Crystal  Symmetry  System  Method  Remark  Atomic volume [Å^3/atom]  expt.
Sn2Ge2Si3  R3m, #160  (0001) in-plane biaxial strain of +1.6%  DFT-PBEsol  -  25.2  -
Ba2CdSe2F2  P-4m2, #115  -  DFT-r2SCAN  -  25.1  -
Na3Ca3Sb2Bi  P-62m, #189  -  SCAN+rVV10  -  29.0  -
BaAuLiGe2  I-4m2, #119  -  SevenNet-0 (machine-learned potential)  -  22.8  -
Ta2Co  I4/mcm, #140  uniaxially strained by -1.6% along [001]  DFT-PBEsol  -  14.9  unstrained Ta2Co (I4/mcm): volume = 15.49 Å³/atom (diffraction)
Ru2Sn3Pb  Fmm2  -  rMS-RPBEl  -  20.0  -
InSnO3  P-31m  -  DFT-PBEsol  -  17.1  -
La2HfSn2  Immm, #71  -  DFT-HSE06  -  30.1  -
HfTiPd4  Pmma  -  PET-OMat-S (machine-learned potential)  doubtful: it relaxed to a cell whose proportions differ from the given one's by over 8%  16.4  -
LiGaCl4  I-4, #82  2 GPa  WC  -  22.5  -
CrB-type MnB  -  (010) in-plane biaxial strain of -1.6%  PET-OMat-S (machine-learned potential)  -  8.1  unstrained MnB (Pnma): volume = 8.59 Å³/atom (300 K, diffraction)
AgZn5  I4/mcm, #140  -  DFT-r2SCAN  -  16.2  -
ordered Sc0.75Al0.25N  P2/m, #10  (100) in-plane biaxial strain of -0.75%  PET-OMAD-S (machine-learned potential)  -  10.4  -
FeGaO4  I4_1md, #109  -  DFT-r2SCAN  -  9.5  -
ZrPtS4  C2/m, #12  -  MACE-MPA-0+D3(BJ) (machine-learned potential)  -  20.5  -
YMnRuGe2  I-4m2, #119  -  MACE-MPA-0 (machine-learned potential)  -  17.5  -
Cd5Zn2Se3Te4  Imm2, #44  -  PET-MAD-S 1.6 (machine-learned potential)  -  24.7  -
alpha-Mg2C3  -  -  DFT (LDA)  -  12.1  -
Ga3Al3N5P  Pmm2  -1% uniaxial strain along [010]  PET-OMat-S (machine-learned potential)  -  12.4  -
AsSe  P2_1/c, #14  uniaxially strained by +2% along [010]  rev-vdW-DF2  -  26.2  unstrained AsSe (P21/c): volume = 26.63 Å³/atom (diffraction)
WNb2S4Se2  P3m1, #156  (0001) in-plane biaxial strain of +1.5%  r2SCAN+D3(BJ)  -  20.8  -
ScCsMo2O8  P-3m1, #164  -  DFT-PBEsol  -  19.6  -
Ta2MoWN2  P21/m  -  SevenNet-0 (machine-learned potential)  -  12.6  -
C4H6Te4  P21/c  -  HSE06+D3(BJ)  -  14.2  -